Calculated properties

When LiNb3O8 (P21/c) is measured, the band gap is 3.71 eV (powder, diffuse reflectance).
Task: estimate the DFT-HSE06 result for monoclinic LiNb3O8 (P21/c).
Answer: calculated direct gap Eg^dir 4.68 eV and calculated band gap including spin-orbit coupling 4.63 eV

Task: estimate the DFT-HSE06 result for orthorhombic BaYCuTe2S (Cmcm).
Answer: calculated direct gap Eg^dir 1.79 eV, calculated band gap including spin-orbit coupling 1.06 eV and calculated Eg^dir (with SOC) 1.62 eV

Task: estimate the DFT-HSE06 result for Na2PbTeSe (Cmcm).
Answer: calculated direct gap Eg^dir 1.42 eV, calculated band gap including spin-orbit coupling 0.43 eV and calculated Eg^dir (with SOC) 0.97 eV

Q: What does DFT-HSE06 give for C16H10BrNO2 (P-1)?
A: The calculated direct gap Eg^dir is 3.30 eV and the calculated band gap including spin-orbit coupling is 3.26 eV.